CaAgCoF6 (Pmmm) / r²SCAN+U / calculated smallest valence-to-conduction band separation at the same k-point: 1.50 eV
tetragonal CsN3 (I4/mcm) / HSE06 / calculated smallest valence-to-conduction band separation at the same k-point: 5.49 eV
LiBa3RuNb4O15 (Cm) / r²SCAN / calculated smallest valence-to-conduction band separation at the same k-point: 0.80 eV / calculated fundamental gap including spin–orbit effects: 0.66 eV
suredaite (PbSnS3) / HSE06 / calculated smallest valence-to-conduction band separation at the same k-point: 1.64 eV [experimental value: band gap = 1.05 eV (orthorhombic)]
YNbF6 (P4_2/mcm) / r²SCAN / calculated smallest valence-to-conduction band separation at the same k-point: 0.75 eV
BaIn2Te4 (Cccm) / HSE06 / calculated smallest valence-to-conduction band separation at the same k-point: 1.83 eV
ZnRh2SiS6 (C2/m) / r²SCAN+rVV10 / calculated smallest valence-to-conduction band separation at the same k-point: 1.09 eV
Mg3SbP (R3c) / r²SCAN+rVV10 / calculated smallest valence-to-conduction band separation at the same k-point: 0.69 eV
SmCrS3 (Pnma) / HSE06 (remark: 4f levels left out) / calculated smallest valence-to-conduction band separation at the same k-point: 1.06 eV
LiGaS2 (I-42d) / r²SCANh / calculated smallest valence-to-conduction band separation at the same k-point: 4.30 eV / calculated fundamental gap including spin–orbit effects: 4.29 eV / theoretical density: 2.93 g/cm^3 / formation energy ΔEcp relative to the most competing phases: -105 meV per atom [experimental value: LiGaS2 (Pna21): band gap = 4.15 eV, density = 2.94 g/cm³ (calculated X-ray density); LiGaS2 (orthorhombic Pna21): band gap = 4.15 eV (single crystal, optical absorption)]
AuTaSbS5 (P-1) / r²SCAN+rVV10 / calculated smallest valence-to-conduction band separation at the same k-point: 0.50 eV
Sr2Sc2O5 (Pmma) / r²SCAN / calculated smallest valence-to-conduction band separation at the same k-point: 2.49 eV
SrSiF6 (R-3) / PBE0 / calculated smallest valence-to-conduction band separation at the same k-point: 10.28 eV / theoretical density: 2.92 g/cm^3
Cs4(CN)I3 (R3m) / HSE06 / calculated smallest valence-to-conduction band separation at the same k-point: 5.06 eV
RuTeS (Pbca) / r²SCAN+rVV10 / calculated smallest valence-to-conduction band separation at the same k-point: 0.78 eV
BaV2O2F8 (P-1) / HSE06 / calculated smallest valence-to-conduction band separation at the same k-point: 5.63 eV / theoretical density: 3.17 g/cm^3 / formation energy ΔEcp relative to the most competing phases: -42 meV per atom